Simulation summary

Crystal	Space group	Case	Method	Remark	Result	experiment
ZnHgSeTe	P3m1	+1.5% biaxial strain in the (001) plane	Stillinger-Weber (force field)	-	frequency of the lowest Γ-point optical mode (negative values denote imaginary frequencies) 27.62 cm-1	-
SnBeSeTe	P63mc	-	BEEF-vdW	-	compression modulus 17 GPa	-
silicon	Pbam	-	PET-OMAD-S (machine-learned potential)	-	cell volume per atom 20.8 Å³/atom	Si (Fd-3m): volume = 20.02 Å³/atom (300 K, diffraction)
PbSnSeTe	Pmm2	-	HISS	-	cell volume per atom 31.1 Å³/atom	-
Cu2Bi2O2SSe	P4mm	-	HSE06	-	theoretical Eg (direct) 1.470 eV	BiCuOS0.5Se0.5 (alloy, P4/nmm): band gap = 0.89 eV (infrared diffuse reflectance)
ScTi	P-6m2	superlattice with 3/3 periodicity	PBEsol	-	ΔHf 0.07 eV/atom	-
AgRhS2	R3m	-	SOGGA	-	theoretical Eg (direct) 0.618 eV	-
TaTi2N3	Amm2	-	HSE06	-	theoretical E_gap 0.00 eV	-
Ba2MgF6	I4/mmm	ε_biax = +0.75% in the (001) plane	r2SCAN	-	lattice parameter along the a axis 4.064 Å; lattice parameter c 16.26 Å; mass density 5.108 g/cc; average nearest-neighbour interatomic distance 2.244 Å; smallest first-neighbour distance of barium 2.596 Å; largest Ba–ligand distance in the first coordination shell 3.182 Å	-
Sr6SnSiO2	Fm-3m	-	LDA	doubtful: it includes the strain energy of another functional's geometry	ΔHf -1.58 eV/atom	-
YScPd2Ga2	P-3m1	-	PBEsol	without LO-TO splitting	top zone-centre optical mode 231 cm-1	-
Sc2Pb	P63/mmc	cell parameters taken from Sc2Sn	HSE12+SOC	-	electronic DOS in a window of about ±0.2 eV centered on the Fermi energy 1.027 states/eV per atom	-
niobium monosulfide	P-6m2	ε_biax = -2% in the (10-10) plane	MS-B86bl	-	electronic DOS in a window of about ±0.2 eV centered on the Fermi energy 0.580 states/eV per atom; ⟨vF⟩ 5.981 10⁵ m/s; energy relative to the unstrained structure 14.47 meV atom⁻¹; average in-plane normal stress (+ tensile, − compressive) -7.449 GPa	-
rhombohedral β-CuCNS	-	-1% [11-20] uniaxial strain	optPBE-vdW	-	cell volume per atom 17.6 Å³/atom	unstrained CuCNS (Pbca): volume = 16.53 Å³/atom (diffraction)
K2NiF4-type dicalcium silicate	-	+1.6% [110] uniaxial strain	r²SCAN+D4	-	energy relative to the unstrained structure 2.525 meV atom⁻¹; uniaxial stress σ (positive in tension) 4.740 GPa	-
ScAu5	P-62m	-	optB88-vdW	-	theoretical E_gap 0.00 eV	-
AlNbO4	Cmmm	-1% biaxial strain in the (100) plane	DD-r²SCANH	-	theoretical E_gap 3.59 eV	-
Pt2S2SeTe	P3m1	-	LDA	doubtful: it relaxed to a cell whose proportions differ from the given one's by over 8%	ΔHf -0.42 eV/atom	-
La2AsS	P4/mmm	-	HSE06	-	compression modulus 78 GPa	-
Y2ScInN4	I4/mmm	-	PBEsol	-	compression modulus 176 GPa	-
Zr2TiHfO8	C222	cell parameters taken from Zr2TiGeO8	HSE06	-	theoretical E_gap 4.81 eV	-
IrPt2Cu	Pmmm	-	PBEsol	-	ΔHf 0.02 eV/atom	-
YNbGe	P4/nmm	-	HSE06	-	frequency of the lowest Γ-point optical mode (negative values denote imaginary frequencies) 112.0 cm-1	-
ZrCu2Zn	Fm-3m	-	r2SCAN	-	theoretical E_gap 0.00 eV	-